Formula  Space group  measured  Method  Atomic volume [Å³/atom]
Sr3In11  No. 71  volume 28.10 Å³/atom (170 K, diffraction)  r2SCAN meta-GGA  28